Q: What does HSEsol give for Ga4Al3In3P4Sb6 (space group Cm) (at 1.5 GPa)?
A: The calculated VBM–CBM gap is 0.6 eV.

Q: What does AM05 give for magnesium metagermanate ilmenite (ordered, space group R-3, 25% unlike pairs)?
A: The calculated VBM–CBM gap is 4.2 eV.
Experimentally, MgGeO3 (Pbca) has an optical gap of 5.68 eV (polycrystal, 295 K, diffuse reflectance).

Q: What does DFT-HSE06 give for KCsGe2Sb2 (space group No. 156)?
A: The calculated VBM–CBM gap is 0.5 eV.

Q: What does r²SCAN0 give for scandium disilicate (space group No. 227) (keeping the Sc2Ti2O7 lattice)?
A: The calculated VBM–CBM gap is 6.2 eV.

Task: estimate the TM result for GeSi3O8 (space group Cmmm).
Answer: calculated VBM–CBM gap 4.1 eV

Q: What does SCAN give for InAg2ScS4 (space group No. 10) (keeping the ScAg2BiS4 lattice)?
A: The calculated VBM–CBM gap is 0.3 eV.

Task: estimate the HSEsol result for CoY (space group No. 63).
Answer: calculated VBM–CBM gap 0.0 eV

Q: What does DFT-PBEsol give for In2CaGeO6 (space group No. 146) (ordered, space group R3, 60% unlike pairs)?
A: The calculated VBM–CBM gap is 1.2 eV.

Task: estimate the DFT-HSE06 result for calcium metaborate (space group No. 87).
Answer: calculated VBM–CBM gap 7.2 eV

Task: estimate the DFT-PBEsol result for UPTe (space group No. 129).
Answer: calculated VBM–CBM gap 0.0 eV

Q: What does AM05 give for Al3GaSbPAs2 (space group No. 44) (ordered, space group Imm2, 100% unlike pairs)?
A: The calculated VBM–CBM gap is 0.5 eV.

Q: What does DFT-HSE06 give for MgHfCu4 (space group F-43m)?
A: The calculated VBM–CBM gap is 0.0 eV.